- CsInI4 (P21/c): r2SCAN+rVV10 shear modulus 4.4 GPa, Young's modulus 11.7 GPa, Poisson ratio 0.31, density 4.56 g/cm³, hydrostatic bulk modulus 10.3 GPa, universal anisotropy index 1.5
- LaMg9Zn3 (C2/m): r2SCAN meta-GGA shear modulus 37.1 GPa, Young's modulus 88.5 GPa, Poisson ratio 0.19, density 3.33 g/cm³, hydrostatic bulk modulus 47.9 GPa, universal anisotropy index 0.14
- EuAuCd (Pnma): r2SCAN meta-GGA shear modulus 22.3 GPa, Young's modulus 59.4 GPa, Poisson ratio 0.33, density 10.3 g/cm³, hydrostatic bulk modulus 58.1 GPa, universal anisotropy index 0.39
- Zn4B6O12S (I-43m): r2SCAN meta-GGA shear modulus 90.8 GPa, Young's modulus 235 GPa, Poisson ratio 0.30, density 4.13 g/cm³, hydrostatic bulk modulus 192 GPa, universal anisotropy index 0.06
- Rb2C6O4Br2·2H2O (P21/c): r2SCAN+rVV10 shear modulus 11.0 GPa, Young's modulus 28.3 GPa, Poisson ratio 0.29, density 3.05 g/cm³, hydrostatic bulk modulus 20.0 GPa, universal anisotropy index 0.98
- Zr2S (P63/mmc): r2SCAN meta-GGA shear modulus 67.5 GPa, Young's modulus 172 GPa, Poisson ratio 0.27, density 5.81 g/cm³, hydrostatic bulk modulus 124 GPa, universal anisotropy index 0.29
- La2IrZn3Ga4 (P-4m2): r2SCAN meta-GGA shear modulus 37.9 GPa, Young's modulus 99.6 GPa, Poisson ratio 0.32, density 8.14 g/cm³, hydrostatic bulk modulus 89.6 GPa, universal anisotropy index 0.51
- Ba2PtBi6 (P-3m1): r2SCAN+rVV10 shear modulus 7.3 GPa, Young's modulus 20.8 GPa, Poisson ratio 0.43, density 9.96 g/cm³, hydrostatic bulk modulus 48.4 GPa, universal anisotropy index 2.6
- Sr6Se5 (C2/m): r2SCAN+rVV10 shear modulus 26.1 GPa, Young's modulus 64.0 GPa, Poisson ratio 0.23, density 4.22 g/cm³, hydrostatic bulk modulus 39.0 GPa, universal anisotropy index 0.36
- Ba3AlSb3 (Cmce): r2SCAN+rVV10 shear modulus 17.6 GPa, Young's modulus 45.2 GPa, Poisson ratio 0.28, density 4.96 g/cm³, hydrostatic bulk modulus 34.5 GPa, universal anisotropy index 0.56 [observed: density = 4.998 g/cm³ (orthorhombic, X-ray density)]
- C4H24B2MgN4 (P21212): r2SCAN+rVV10 shear modulus 7.7 GPa, Young's modulus 20.0 GPa, Poisson ratio 0.30, density 1.10 g/cm³, hydrostatic bulk modulus 16.2 GPa, universal anisotropy index 0.59
- Ba5Zn3 (P4/mmm): r2SCAN+rVV10 shear modulus 10.5 GPa, Young's modulus 25.8 GPa, Poisson ratio 0.23, density 4.58 g/cm³, hydrostatic bulk modulus 16.0 GPa, universal anisotropy index 0.35
- Y6IrSb2 (P-62m): r2SCAN+rVV10 shear modulus 34.4 GPa, Young's modulus 89.0 GPa, Poisson ratio 0.29, density 6.61 g/cm³, hydrostatic bulk modulus 71.7 GPa, universal anisotropy index 0.54
- ScHfZr2N (P4/mmm): r2SCAN meta-GGA shear modulus 70.0 GPa, Young's modulus 178 GPa, Poisson ratio 0.27, density 7.40 g/cm³, hydrostatic bulk modulus 130 GPa, universal anisotropy index 0.24
- Sc2FeCo2 (Immm): r2SCAN meta-GGA shear modulus 37.3 GPa, Young's modulus 101 GPa, Poisson ratio 0.35, density 5.66 g/cm³, hydrostatic bulk modulus 114 GPa, universal anisotropy index 1.4
- Hf2TiAuN (P4/mmm): r2SCAN meta-GGA shear modulus 100 GPa, Young's modulus 254 GPa, Poisson ratio 0.27, density 12.8 g/cm³, hydrostatic bulk modulus 186 GPa, universal anisotropy index 0.25
- ZnCoTe3O8 (C2): r2SCAN+U shear modulus 24.8 GPa, Young's modulus 64.1 GPa, Poisson ratio 0.29, density 5.51 g/cm³, hydrostatic bulk modulus 51.1 GPa, universal anisotropy index 0.86
- Sc3S4 (I4/mmm): r2SCAN meta-GGA shear modulus 60.4 GPa, Young's modulus 148 GPa, Poisson ratio 0.22, density 3.17 g/cm³, hydrostatic bulk modulus 89.2 GPa, universal anisotropy index 0.53
- La3RhPd2In3 (P-62m): r2SCAN meta-GGA shear modulus 22.9 GPa, Young's modulus 62.9 GPa, Poisson ratio 0.37, density 8.30 g/cm³, hydrostatic bulk modulus 82.4 GPa, universal anisotropy index 1.5
- Ti6FeNi (I4/mmm): r2SCAN meta-GGA shear modulus 62.4 GPa, Young's modulus 161 GPa, Poisson ratio 0.29, density 5.51 g/cm³, hydrostatic bulk modulus 126 GPa, universal anisotropy index 0.25
- CrNbO4 (I41md): r2SCAN+U shear modulus 107 GPa, Young's modulus 277 GPa, Poisson ratio 0.29, density 5.30 g/cm³, hydrostatic bulk modulus 222 GPa, universal anisotropy index 1.6 [observed: CrNbO4 (alloy, P42/mnm): bulk modulus = 180 GPa; CrNbO4 (alloy, P42/mnm): shear modulus = 100 GPa, Young's modulus = 253 GPa]
- CrAu7 (Fm-3m): r2SCAN meta-GGA shear modulus 25.8 GPa, Young's modulus 73.2 GPa, Poisson ratio 0.42, density 17.1 g/cm³, hydrostatic bulk modulus 146 GPa, universal anisotropy index 0.96
- SrAg2Al (R-3m): r2SCAN meta-GGA shear modulus 23.9 GPa, Young's modulus 61.5 GPa, Poisson ratio 0.29, density 5.55 g/cm³, hydrostatic bulk modulus 46.3 GPa, universal anisotropy index 1.1
- RuIr4Ga5 (P4/mmm): r2SCAN meta-GGA shear modulus 93.6 GPa, Young's modulus 249 GPa, Poisson ratio 0.33, density 14.7 g/cm³, hydrostatic bulk modulus 244 GPa, universal anisotropy index 0.07